| formula | symmetry | case | theory | remark | result | lab value |
|---|---|---|---|---|---|---|
| Tc12Fe17 | I-43m | - | r2SCAN+DMFT at 600 K with a fixed double counting, paramagnetic, with an assumed rate for phonons | - | ρ(T = 600 K) calculated within DMFT 105 micro-ohm cm; thermopower at 600 K from DMFT 1.7 μV/K | - |
| Sc6SbSe5 | C2/m | - | PBEsol | - | atomic volume 20.4 Å³ per atom | - |
| RbTlSiS3 | C2/m | - | G0W0 with spin-orbit coupling | - | computed band gap Eg 3.92 eV | - |
| MgCdZn2Te4 | I-42m | - | MPB, on r2SCAN with the gap of HSE06 | - | lower wavelength bound of a waveguide's anomalous-dispersion regime 844 nm | - |
| BiSbS3 | Pnma | - | r2SCAN+rVV10 | - | highest principal lattice thermal conductivity (LTC) at room temperature from an r2SCAN phonon BTE calculation 3.10 W/(m·K) | - |
| NbCrSi | P-62m | - | r2SCAN | - | maximum local moment m_max 2.36 μ_B; net magnetization 0.58 T; unsigned degree of spin polarisation at EF 28 %; energetic preference for ferromagnetism over the lowest-lying alternative ordering 44 meV per magnetic atom | - |
| Chevrel-phase YMo6S8 | - | - | G0W0 from r2SCAN | - | band narrowing at EF from r2SCAN to G0W0 1 %; G0W0 occupied bandwidth (r2SCAN starting point) 6.53 eV; G0W0 quasiparticle weight at the Fermi level (r2SCAN starting point) 0.675 | - |
| W3MoS8 | P-6m2 | - | the Bethe-Salpeter equation for an X-ray absorption spectrum (on r2SCAN's bands) | - | BSE-calculated cross-section σ at the first peak of the sulfur K-edge NEXAFS spectrum 0.41 Mb | - |
| CdMoTeO6 | P-421m | - | r2SCAN | without LO-TO splitting | highest Γ-point phonon frequency 973 cm⁻¹ | - |
| Cd2SiTe4 | I-42m | - | vdW-DF3-opt2 | - | computed Eg (direct) 1.40 eV | - |
| Cd5Te4S | R3m | - | HSE06+D3 | - | computed band gap Eg 1.19 eV | - |
| corundum-type Mg4Ta2O9 | - | temperature: 300, grain: 20, mass of: Ta, mass: 24.3 | Boltzmann equation in the hybrid HSE06, with Ta's mass set to 24.3 | - | wave-like tunneling fraction of κL at room temperature from the HSE06 Boltzmann transport equation with one element's atomic mass altered 9.29 %; four-phonon scattering fraction for heat-carrying phonons at room temperature (BTE, HSE06, one element's mass changed) 5.3 %; median mean free path for heat conduction at room temperature from the phonon Boltzmann equation with HSE06 and a modified mass for one element 28.9 nm; a-axis lattice thermal conductivity at room temperature (BTE, HSE06, atomic mass of one element modified) 9.44 W/(m·K); κph,b (300 K, HSE06 BTE, modified mass for one atomic species) 9.44 W/(m·K); κ_lat,c (300 K, BTE, HSE06, mass substitution on one element) 9.71 W/(m·K) | - |
| ScCr(BO3)2(2-1-16) slab | R-3 | - | r2SCAN | - | surface energy γ 1.34 J m⁻² | - |
| ZrTa2N | I4/mmm | - | r2SCAN, from the Fermi surface | - | ⟨ωp⟩ 4.34 eV | - |
| CaNb2O4 | Pbcm | - | r2SCAN | - | modulus of elasticity in shear 88 GPa; elastic modulus 224 GPa | - |
| K4U5O15(TeO3)2 | P-1 | - | r2SCAN | - | magnetic moment per atom 0.00 μB/atom | - |
| CaBiTaO5 | Pbca | - | r2SCAN | - | modulus of elasticity in shear 42 GPa; elastic modulus 106 GPa | - |
| Ca3CdTe4(110) slab | P-43m | - | r2SCAN | - | surface energy γ 0.35 J m⁻² | - |
| Y2B3C2 | Cmmm | (101) surface | r2SCAN | - | surface energy γ 1.38 J m⁻² | - |
| Sr4SnN4 | P-1 | - | HSEsol | - | computed Eg (direct) 1.80 eV; mass density 5.18 g/cm3; decomposition energy (negative if stable) 29 meV per atom | - |
| RbIn2As2 | P63/mmc | (10-12) surface | r2SCAN+rVV10 | - | workfunction 2.30 eV | - |
| Li5MnF8 | Cmmm | - | r2SCAN+U | - | mass density 2.90 g/cm3; decomposition energy (negative if stable) 50 meV per atom | - |
| CuSbS | Pnma | - | r2SCAN | - | computed band gap Eg 0.00 eV | - |
| Sn4TeS3 | Pm | - | r2SCAN+rVV10 | - | modulus of elasticity in shear 20 GPa; elastic modulus 50 GPa | - |
| Ca3Cu4Zn4(110) slab | Immm | - | r2SCAN | - | workfunction 3.05 eV | - |
| MgZr2O5 | Cmcm | - | DD-r2SCANH with spin-orbit coupling | - | DD-r2SCANH minimum direct gap minus fundamental gap 0.13 eV | - |
| Na2Er2B2SeO10 | P21/c | gap: G0W0, wavelength: 193, period: 100, width: 30, height: 150 | r2SCAN with the gap of G0W0 from r2SCAN, with independent particles | - | film n at 193 nm 2.03; film extinction coefficient at 193 nm 0.28 | - |
| RuAl3 | P42/mnm | - | r2SCAN | - | high-frequency dielectric constant ε∞ (r2SCAN) 17.43 | - |
| stannite-type Cu2CdSiTe4 | - | - | r2SCAN+rVV10 | - | a-axis lattice thermal conductivity at room temperature (r2SCAN, phonon BTE) 5.40 W/(m·K); component of the lattice thermal conductivity tensor along b at room temperature (DFT-r2SCAN, BTE) 5.40 W/(m·K); c-axis κ_lat at room temperature from first-principles Boltzmann transport (r²SCAN) 4.26 W/(m·K); MFP below which phonons contribute 50% of κ_lat at room temperature (r²SCAN, BTE) 119.4 nm; direction-averaged phonon thermal conductivity of the isotopically pure crystal at room temperature from the Boltzmann transport equation with r2SCAN 5.09 W/(m·K); four-phonon (4ph) share of scattering among the phonons responsible for heat transport at room temperature from the Peierls–Boltzmann equation in r2SCAN 17.9 % | - |
| rutile MnO2 | - | - | r2SCAN | - | computed band gap Eg 1.03 eV | band gap = 0.25 eV (pyrolusite) |
| wurtzite-stannite Cu2ZnSnS4 | - | - | HSE06 | - | electronic contribution to the dielectric constant 6.50; frequency of the lowest-lying optic mode at the zone centre 58 cm⁻¹; frequency of the highest optical mode at the Γ point (LO–TO splitting included) 376 cm⁻¹ | Cu2ZnSnS4 (I-4): electronic permittivity = 7.2 (room-temperature ellipsometry) |
| NaCa4B3N6 | Im-3m | - | HSE06 | - | computed Eg (direct) 3.93 eV | - |